Computed values

Calculations on Zr4Hf5Ti3V4 (No. 107) with PET-OMat-S (machine-learned potential) yield a V/N of 19.5 Å³/atom. Calculations on CaTiF5 (No. 71) with r2SCAN (remark: not the ground state) yield a V/N of 15.4 Å³/atom. As measured, CaTiF5 (C2/c) has a volume of 14.94 Å³/atom (293 K, diffraction). With PET-OMAD-S+D3(BJ) (machine-learned potential), we obtain for MgZn5S3Te3 (P3m1) (+1.5% uniaxial strain along [11-20]) a V/N of 23.4 Å³/atom. Calculations on PbHg3S2Se2 (No. 25) (ordered, space group Amm2) with PET-OMAD-S (machine-learned potential) yield a V/N of 29.2 Å³/atom. Calculations on RhAs (No. 194) with PBEsol yield a V/N of 15.9 Å³/atom. In experiments on RhAs (Pnma), the volume is 15.09 Å³/atom (diffraction). With PBEsol, we obtain for Na2HgMnCl6 (R3) (spins ferromagnetic) a V/N of 23.5 Å³/atom. With OFR2, we obtain for Au3InBi (No. 156) ((0001) biaxial strain, ε = +3%) a V/N of 23.1 Å³/atom. With LDA, we obtain for Fe4IrMnSi2 (No. 115) a V/N of 10.9 Å³/atom. Calculations on Ta3Ru4Zn (No. 166) with PBEsol yield a V/N of 14.9 Å³/atom. Calculations on Ar (Fm-3m) (at 4 GPa) with LDA yield a V/N of 23.6 Å³/atom. With SevenNet-l3i5 (machine-learned potential), we obtain for VCrIr6 (P4/mmm) a V/N of 14.1 Å³/atom. With PET-OMat-S (machine-learned potential), we obtain for CrIr4Rh2Pd (No. 115) a V/N of 14.1 Å³/atom.